monoclinic BaThTe4 (space group C2/m), (1 1 0)-oriented surface, d_slab = 17.1 Å | r2SCAN (remark: doubtful: the gap is so narrow that the bands may be crossed or inverted) | theoretical direct gap Eg,dir: 0.035 eV
rhombohedral ZnInAlS4 (space group R3m), (11-20)-oriented surface, d_slab = 9.9 Å | HSE06 | theoretical direct gap Eg,dir: 2.288 eV
rhombohedral Sr2OS (space group R-3m), (11-20)-oriented surface, d_slab = 4.0 Å | LDA | theoretical direct gap Eg,dir: 2.787 eV
MgZn2O3 (space group Cmc21) | r2SCAN | theoretical direct gap Eg,dir: 2.071 eV [expt.: MgZn2O3 (alloy, P63mc): band gap 3.99 eV (film, optical transmission)]
orthorhombic InGa2P3 (space group Imm2), (0 1 0)-oriented surface, d_slab = 17.7 Å | PBEsol | theoretical direct gap Eg,dir: 1.355 eV
Si3C2Ge (space group Imm2), (100) surface, 7.8 Å film | PBEsol | theoretical direct gap Eg,dir: 0.243 eV
GeSiC2 (space group R3m) | HSE06@PBE | theoretical direct gap Eg,dir: 3.696 eV
monoclinic AgCuI2 (space group P2_1/m), free-standing 2D crystal, thickness of 2 layers | HSEsol | theoretical direct gap Eg,dir: 2.602 eV
zinc-blende AlP (space group F-43m), (1 1 0)-oriented surface, d_slab = 7.8 Å | HSE06@PBE | theoretical direct gap Eg,dir: 2.580 eV [expt.: bulk AlP (F-43m): smallest direct gap 3.6 eV (298 K)]
trigonal Cd2SSe (space group P3m1), (11-20)-oriented surface, d_slab = 4.2 Å | HSE06 | theoretical direct gap Eg,dir: 3.218 eV
rhombohedral BiSbSe3 (space group R3m) | HSE06 (remark: doubtful: the step to a band edge, which was taken from another method's bands, may not hold here) | theoretical direct gap Eg,dir: 0.215 eV
GaBSb2 (space group R3m), (11-20) surface, 4.0 Å film | r2SCAN | theoretical direct gap Eg,dir: 1.319 eV
tetragonal Sb2O2BrI (space group P4mm), free-standing 2D crystal, layer number N = 1 | LDA | theoretical direct gap Eg,dir: 1.930 eV
Na2Li2TeSe (space group R3m), (11-20) surface, 9.4 Å film | HSE06@PBE | theoretical direct gap Eg,dir: 2.980 eV
beta-GaSe, free-standing 2D crystal, thickness of 3 layers | HSE06@PBE | theoretical direct gap Eg,dir: 1.996 eV [expt.: bulk GaSe (P63/mmc): smallest direct gap 1.97 eV (powder, diffuse reflectance)]
orthorhombic WMoS4 (space group Pmma), free-standing 2D crystal, layer number N = 1 | WC | theoretical direct gap Eg,dir: 1.766 eV [expt.: bulk Mo0.5W0.5S2 (alloy, P63/mmc): smallest direct gap 1.86 eV (300 K, A exciton transition energy, exciton binding not added)]
GeSSe (space group P3m1), sheet, 2 layers | HSE06 (remark: doubtful: the step to a band edge, which was taken from another method's bands, may not hold here) | theoretical direct gap Eg,dir: 1.186 eV
3C-SiC (space group F-43m), (1 1 0)-oriented surface, slab thickness 15.4 Å, H-passivated | HSE06 | theoretical direct gap Eg,dir: 2.628 eV [expt.: bulk SiC (3C, F-43m): smallest direct gap 5.8 eV (X5v-X1c critical point transition, assigned with band calculation, reflectivity)]
rhombohedral Sb (space group R-3m), (0001) surface, 3.7 Å film | LDA (VWN) | theoretical direct gap Eg,dir: 0.928 eV
CdSnP2 chalcopyrite, (1 1 0)-oriented surface, d_slab = 8.3 Å | PBEsol | theoretical direct gap Eg,dir: 1.109 eV [expt.: bulk CdSnP2 (chalcopyrite, I-42d): band gap 1.17 eV (direct, lowest interband transition A)]
Cd3SSeTe (space group P3m1), (11-20) surface, 8.7 Å film | HSE06 | theoretical direct gap Eg,dir: 2.279 eV
ZnGeAs2, thin (110)-oriented layer, thickness t ≈ 8 Å | HSE06 | theoretical direct gap Eg,dir: 1.534 eV
orthorhombic HgMg2SeTe2 (space group Imm2), (1 0 0)-oriented surface, d_slab = 4.5 Å | HSE06@PBE | theoretical direct gap Eg,dir: 2.610 eV
TlInS2-II, (11-20)-oriented surface, d_slab = 3.8 Å | WC | theoretical direct gap Eg,dir: 1.720 eV [expt.: bulk TlInS2 (layered, C2/c): smallest direct gap 2.58 eV (10 K, absorption and reflection spectroscopy)]
tetragonal SnGeO4 (space group I4_1/a), (0 0 1)-oriented surface, d_slab = 5.4 Å | HSE06@PBE | theoretical direct gap Eg,dir: 3.166 eV
HfSiC2 (space group R3m), (11-20) surface, 9.9 Å film | PBE0@PBE | theoretical direct gap Eg,dir: 2.406 eV
orthorhombic In2GaN3 (space group Cmc2_1), (1 0 0)-oriented surface, d_slab = 10.4 Å | PBE | theoretical direct gap Eg,dir: 0.506 eV
chalcopyrite MgGeAs2, (1 1 0)-oriented surface, d_slab = 10.6 Å | HSE06 | theoretical direct gap Eg,dir: 1.577 eV
rhombohedral BaSrO2 (space group R-3m) | HSE06@PBE | theoretical direct gap Eg,dir: 4.201 eV
orthorhombic Ga3AsN2 (space group Cmc2_1), (0 1 0)-oriented surface, d_slab = 8.9 Å | LDA | theoretical direct gap Eg,dir: 1.329 eV
1T-SnSe2 | HSEsol | theoretical direct gap Eg,dir: 1.450 eV [expt.: smallest direct gap 1.62 eV (CdI2 type (C6), direct transition, optical absorption)]
monoclinic Sr4CuCoN4 (space group C2/m), (1 0 0)-oriented surface, d_slab = 12.4 Å | PBE (remark: doubtful: the gap is so narrow that the bands may be crossed or inverted) | theoretical direct gap Eg,dir: 0.207 eV